We ran PBEsol on rhombohedral Y4Ni2ZnGa (R-3m, No. 166) and found that its calculated bandgap is 0.00 eV.
When Mo3As (Pm-3n) is calculated with SOGGA, the calculated bandgap is 0.00 eV.
We ran HSE06 on trigonal Ba3Mg4Zn2Sb6 (P31m, No. 157) (-0.8% axial strain in the [11-20] direction) and found that its calculated bandgap is 1.10 eV.
When tetragonal ordered Sn0.3Ge0.7 (I-4m2, No. 119) is calculated with r²SCAN+rVV10, the calculated bandgap is 0.00 eV.
We ran BLYP on monoclinic Pd4Cu3Sn2 (C2/m, No. 12) and found that its calculated bandgap is 0.00 eV.
When tetragonal FeGaAl (I4mm, No. 107) (under 8 GPa) is calculated with PBEsol, the calculated bandgap is 0.00 eV.
We ran r2SCAN on tetragonal Ba2AgAu4Sb3 (P-4m2, No. 115) (+2.25% axial strain in the [110] direction) and found that its calculated bandgap is 0.00 eV.
We ran M06-SX on hexagonal HgI (P63mc, No. 186) (under 0.5 GPa) and found that its calculated bandgap is 0.00 eV. In the lab, HgI (I4/mmm) shows a band gap of 2.37 eV (at 300 K, by optical absorption, on a single crystal).
We ran HISS on trigonal Sn4CGe3 (P3m1, No. 156) and found that its calculated bandgap is 0.00 eV.
When orthorhombic CaIrGaSn (Cmc21, No. 36) is calculated with HSE12s+SOC, the calculated bandgap is 0.00 eV.
When tetragonal BeO (P42/mnm, No. 136) (+1% isotropic strain within the (001) plane) is calculated with GW (G0W0 from PBEsol), the calculated bandgap is 9.78 eV. In the lab, unstrained BeO (P63mc) shows a band gap of 10.6 eV.
We ran vdW-DF on orthorhombic Ti2Nb2NiAl7 (Imm2, No. 44) and found that its calculated bandgap is 0.00 eV.